DFT results

Crystal & Space group & System & Method & Remark & Result & lab value \\
\hline
BaO$_6$ & C2/c & - & hybrid DFT (HSE06) & doubtful & calculated smallest direct gap 1.302 eV & - \\
LiLuPtGe & F-43m & - & HSEsol & - & calculated smallest direct gap 1.188 eV; hole mass (harmonic mean over directions) 0.202 m_e & - \\
Sn2TiO4 & P42/mbc & -1.5% uniaxial strain along [110] & hybrid DFT (HSE06) & - & calculated smallest direct gap 1.992 eV & unstrained Sn2TiO4 (P42/mbc): band gap = 1.5 eV (powder, surface photovoltage spectroscopy) \\
β-Lu$_2$Si$_2$O$_7$ & - & at p = 1.5 GPa & DFT-PBEsol & - & calculated smallest direct gap 4.673 eV & Lu2Si2O7 (C2/m) at ambient pressure: optical gap = 7.15 eV (10 K, exciton peak in synchrotron VUV luminescence excitation) \\
C40H60N2O6 & P-1 & at 4 GPa & TM & - & calculated smallest direct gap 1.173 eV & C40H60N2O6 (P-1): optical gap = 1.91 eV (film, optical absorption) \\
B-Ta$_2$O$_5$ & - & - & DFT-PBEsol & - & calculated smallest direct gap 3.287 eV & Ta2O5 (Amm2): band gap = 4.0 eV (powder, diffuse reflectance) \\
SrPt$_4$Sb$_6$ & C2/c & - & hybrid DFT (HSE06) & doubtful: the gap is so narrow that the bands may be crossed or inverted & calculated smallest direct gap 0.324 eV & - \\
Ta$_4$Os$_2$NiPdSn$_4$ & I-4 & +1.5% equibiaxial strain in (001) & r2SCAN0+SOC & - & calculated smallest direct gap 1.940 eV & - \\
C$_5$H$_5$N$_3$S & P-1 & - & HSE06+D3 & - & calculated smallest direct gap 3.099 eV & - \\
ZnInAsS & R3m & - & B1WC & - & calculated smallest direct gap 0.858 eV & - \\
CsRbK$_4$Cl$_6$ & C2/m & in the CsRbK$_4$Br$_6$ lattice & hybrid DFT (HSE06) & - & calculated smallest direct gap 5.837 eV & - \\
BaAlBO$_3$F$_2$ & P6$_3$/m & at p = 12 GPa & DFT (r2SCAN) & - & calculated smallest direct gap 7.955 eV & BaAlBO3F2 (P-62c) at ambient pressure: optical gap = 7.52 eV (UV absorption edge) \\
Tl3SeO4F & I4/mcm & +1.2% uniaxial strain along [001] & DFT-PBEsol & - & calculated smallest direct gap 2.645 eV & - \\
Lu$_6$O$_6$SeS$_2$ & P-31m & - & hybrid DFT (HSE06) & - & calculated smallest direct gap 3.864 eV & - \\
Se$_3$Te$_2$ & Cc & - & DD-r2SCANH & - & calculated smallest direct gap 1.533 eV & Te0.4Se0.6 (alloy, P3121): band gap = 1.25 eV (film, transmittance and reflectance) \\
HfSn3S7Se & R3m & - & SCAN & - & calculated smallest direct gap 1.066 eV & - \\